Calculated properties

| Formula | Symmetry | System | expt. | Functional | Result |
|---|---|---|---|---|---|
| LiSnP | P63mc | - | - | HSE06 | computed bandgap energy 0.82 eV |
| mercury zinc oxide (HgZn₂O₃) | Fdd2 | - | - | r2SCAN | heat of formation -1.14 eV/atom |
| zirconium tin oxide (ZrSnO₄) | P2/c | - | - | r2SCAN | energy gain on self-trapping of an excess electron 0.27 eV; depth of the electron polaron state below the conduction band minimum 1.40 eV; self-trapping energy of a metal- or metalloid-centered electron polaron 0.27 eV |
| Hf₃OsCu₂ intermetallic | P4/mmm | - | - | r2SCAN | bulk modulus K 165 GPa |
| tantalum chromium boride (Ta₂CrB₂) | P4/mbm | - | - | r2SCAN | density ρ 12.83 g/cm^3; energy above the lowest-energy combination of other phases -23 meV per atom; crystal binding energy relative to isolated atoms 7.05 eV/atom; total DOS at the Fermi energy 0.27 per eV per atom |
| hafnium zirconium nitride (Hf₅ZrN₆) | P6₃/mcm | - | - | r2SCAN | density ρ 12.63 g/cm^3; energy above the lowest-energy combination of other phases 20 meV per atom; crystal binding energy relative to isolated atoms 7.43 eV/atom; total DOS at the Fermi energy 0.13 per eV per atom |
| ZrTiAl intermetallic | P6₃/mmc | (101̄2) surface | - | r2SCAN | surface energy σ 1.85 J m⁻² |
| Ca2MgIrO6 | P21/c | - | - | r2SCAN | density ρ 5.69 g/cm^3; energy above the lowest-energy combination of other phases -43 meV per atom; crystal binding energy relative to isolated atoms 5.32 eV/atom |
| Fe₂B₂O₅ | P1̄ | - | band gap 3.6 eV (absorption edge from diffuse reflectance) | HSE06 | computed minimum direct energy gap 3.64 eV; density ρ 3.88 g/cm^3; energy above the lowest-energy combination of other phases 14 meV per atom |
| vanadium tungsten oxide (V₃W₂O₁₂) | Pbcn | - | - | r2SCAN | net magnetic moment μ 0.18 μ_B/atom |
| Ag2CdSiSeS3 | Pmn21 | - | - | an optimally tuned hybrid (PBE-based) | tuned amount of Fock exchange in the short range 31.5 %; Wannier spread Ω of the orbital used for tuning 2.51 Å² |
| BaSbF₅ | Pbcm | - | - | r2SCAN | net magnetic moment μ 0.00 μ_B/atom |